Calculated properties

Crystal  Space group  Case  Functional  Calculated minimum direct energy gap [eV]  experiment
SrB6  Pm-3m  -  hybrid DFT (HSE06)  0.44  band gap 1.15 eV (cubic hexaboride, single crystal, ARPES)
Na2CdGe2Se6  Cc  on the r2SCAN+rVV10 structure  PBE0  3.11  -
PdK2Se10  #55  -  LAK  1.30  -
marcasite iron ditelluride  -  -  r2SCAN, corrected for spin-orbit coupling  0.96  -
Hg3Cs2S4  #72  -  optB86b-vdW  1.81  band gap 2.81 eV (direct)
β-gallium oxide  #12  on the r2SCAN structure  G0W0@r2SCAN  4.94  smallest direct gap 4.9 eV (β, ARPES)
GdFeO3-type barium zirconium sulfide  -  on the r2SCAN+rVV10 structure  HISS  2.24  band gap 1.78 eV (powder, diffuse reflectance)
LiCrGe2O6  P21/c  -  r2SCANh  4.24  -
HgF  I4/mmm  -  SCAN  3.17  -
rock-salt manganese(II) oxide  -  -  optB86b-vdW  1.31  -
magnesium aluminate spinel  -  on the r2SCAN structure  evGW0  9.07  -
Pb7O4(BO3)Br3  C2/c  on the r2SCAN structure  HLE17  2.69  -
BaLiB9O15  #167  -  HSE06+D3  7.48  -
titanium trisulfide  #11  on the r2SCAN+rVV10 structure  PBE0  1.80  band gap 0.9 eV (77 K, photocurrent spectroscopy)
alpha-CsCl  Pm-3m  on the r2SCAN+rVV10 structure  B3LYP  7.04  band gap 8.2 eV
spinel mercury indium sulfide  -  -  B3LYP  1.58  smallest direct gap 1.75 eV (optical reflection)